Simulation summary

Crystal & Symmetry & Case & Theory & Remark & Result & measured \\
\hline
HfZrPt12In2 & I4/mmm, No. 139 & - & r²SCAN & - & lattice constant a 5.688 Å; lattice constant c 16.00 Å; density 18.23 g/cm³; mean distance to the nearest neighbour 2.816 Å; shortest distance from In to its first shell of neighbours 2.844 Å; longest distance from In to its first shell of neighbours 2.866 Å & - \\
ethanedinitrile & Pbca, No. 61 & (001) in-plane biaxial strain of -2% & G0W0+BSE & - & binding energy of the lowest direct exciton 4.001 eV; energy of the lowest bright exciton 6.400 eV; refractive index at 589 nm with excitons 1.545 & C2N2 (Pbca): refractive index 1.462 (film, at 670 nm, 100 K, two-laser interferometry) \\
Li2C2N2SeS & P1, No. 1 & P1-type order, 67% pairs of dissimilar atoms & r2SCAN+SOC & doubtful: it includes the strain energy of another functional's geometry & energy of formation -0.4 eV/atom & - \\
TaNbPt2Se6Te2 & P3m1 & - & rev-vdW-DF2 & - & density of states within about 0.4 eV of the Fermi level 0.361 states/eV per atom & - \\
Hf4PbC2Se & P-6m2 & - & PET-OMat-S (machine-learned potential) & - & bulk modulus 137 GPa & - \\
RbKMg2BiSb & Aem2, No. 39 & - & HSE06 & - & computed smallest direct gap 1.358 eV & - \\
LaCuGa3 & I4mm, No. 107 & -1% uniaxial strain parallel to [110] & WC & - & density of states within about 0.2 eV of the Fermi level 0.304 states/eV per atom; energy relative to the unstrained cell 0.722 meV/atom; uniaxial stress, positive in tension -1.149 GPa & - \\
Ga4NP3 & P3m1 & - & r²SCAN & - & energy of formation -0.4 eV/atom & - \\
HfZr3Ti4Ge4 & Amm2, No. 38 & (010) in-plane biaxial strain of -3.6% & r²SCAN & - & lattice constant a 5.185 Å; lattice constant b 5.504 Å; lattice constant c 14.38 Å; density 7.560 g/cm³; mean distance to the nearest neighbour 2.645 Å; shortest distance from Hf to its first shell of neighbours 2.675 Å & - \\
CuPtCo2O4 & P2/m, No. 10 & - & PBEsol+DMFT & - & largest lasting moment of a d shell in the paramagnet 0.216 μB; largest instantaneous moment of a d shell 1.108 μB; mass enhancement of the quasiparticles 1.180 & - \\
LaIrSiP & P4/nmm, No. 129 & - & HSE06 & - & lowest optical phonon at the zone centre (negative if imaginary) 72.47 cm⁻¹ & - \\
Nb5RuGe2 & P-4m2, No. 115 & - & MACE-MPA-0 (machine-learned potential) & - & energy of formation -0.3 eV/atom & - \\
PdInF6 & P-1, No. 2 & -1.2% uniaxial strain parallel to [100] & PBEsol+DMFT & - & largest lasting moment of a d shell in the paramagnet 0.893 μB; largest instantaneous moment of a d shell 1.153 μB & - \\
corundum-type vanadium trioxide & - & - & LAK & - & net moment 0.8 μB/atom & - \\
TaMoCo & P3m1, No. 156 & - & rSCAN & doubtful: it includes the strain energy of another functional's geometry & energy of formation 0.3 eV/atom & - \\
In3Ga4P4As3 & R3m, No. 160 & - & PBEsol & - & energy of formation -0.3 eV/atom & - \\
SnPb5Se3TeS2 & Cm & - & PBEsol & - & density 7.853 g/cm³; mean distance to the nearest neighbour 2.944 Å; lattice constant a 14.18 Å; lattice constant b 4.283 Å; lattice constant c 12.17 Å; β of the conventional cell 115.0 ° & - \\
ordered Cs1.5Rb1.5Bi & P3m1, No. 156 & (0001) in-plane biaxial strain of +1.6% & HSE06 & - & computed band gap 0.3 eV & - \\
tin(II) selenide & P21/m, No. 11 & -1% uniaxial strain parallel to [100] & rVV10 & - & lattice constant a 4.352 Å; lattice constant b 4.335 Å; lattice constant c 6.278 Å; density 5.798 g/cm³; mean distance to the nearest neighbour 2.791 Å; shortest distance from Sn to its first shell of neighbours 2.791 Å & unstrained SnSe (Pnma): density 6.13 g/cm³ \\
CuGaTeS & Cc, No. 9 & (001) in-plane biaxial strain of -1% & PBEsol & - & volume 22 Å³/atom & - \\
CuIrBr6 & C2/m & - & r2SCAN+D3(BJ) & - & net moment 0.0 μB/atom & - \\
MoSi2-type Ti2Pd & I4/mmm, No. 139 & +1% uniaxial strain parallel to [001] & r²SCAN & - & density of states within about 0.2 eV of the Fermi level 0.606 states/eV per atom; mean Fermi velocity 4.418 10⁵ m/s; energy relative to the unstrained cell 0.376 meV/atom; uniaxial stress, positive in tension 0.768 GPa & - \\
ordered InP0.5As0.5 & P-4m2, No. 115 & - & PBEsol+D3(BJ) & - & lowest optical phonon at the zone centre (negative if imaginary) 52.45 cm⁻¹ & - \\
CuGaTi2S6 & R3, No. 146 & - & WC & - & computed band gap 0.2 eV & - \\
SrV10O15 & Cmce, No. 64 & +3% uniaxial strain parallel to [010] & optB88-vdW & - & largest spin moment on one atom 1.396 μB & - \\
Ag3GeF7 & R3m, No. 160 & +1.5% uniaxial strain parallel to [11-20] & GW (G₀W₀@HSE06) & - & computed band gap 3.9 eV & - \\
WFe6Ir & P4/mmm, No. 123 & - & PBEsol & - & volume 12 Å³/atom & - \\
Sr2RhCdN & P4/mmm, No. 123 & -1% uniaxial strain parallel to [001] & PBEsol & - & volume 22 Å³/atom & - \\
BeZn2Te3 & Cmc21, No. 36 & - & HSE06 & - & computed band gap 2.7 eV & - \\
V2Pt2Se7Te & P3m1, No. 156 & ferromagnetic (10-10) planes stacked antiferromagnetically & r2SCAN+D3(BJ) & - & density of states within about 0.4 eV of the Fermi level 0.421 states/eV per atom; largest spin moment on one atom 1.478 μB; energy relative to the ferromagnetic start 29.81 meV per V atom & - \\
zircon-type gadolinium orthovanadate & - & - & PBEsol & - & largest spin moment on one atom 6.784 μB & - \\
MnGeS3 & Cmcm, No. 63 & - & PBEsol & - & volume 17 Å³/atom & - \\